## skutterudite CeOs$_4$P$_{12}$
MS2 results
E$_f$: -0.57 eV/atom

## trigonal Sr$_5$Nb$_4$O$_{15}$ in P$\bar{3}$c1, #165
PBE+D3 results
unit-cell parameter a: 5.673 Å
lattice parameter c: 22.942 Å
measured: a = 5.655 Å (powder X-ray diffraction)

## hexagonal Fe$_2$BP$_3$O$_{12}$ in P6$_3$/m, #176
revPBE+D3 results
remark: D3 may have made this false
mean atomic volume: 11.7 Å³/atom
measured: volume 11.52 Å³/atom (293 K, diffraction)

## orthorhombic Cu$_3$SbSe$_3$ in Pnma, #62
PBE+D3 results
remark: it relaxed far from the starting structure
mean atomic volume: 19.3 Å³/atom
measured: volume 20.70 Å³/atom (diffraction)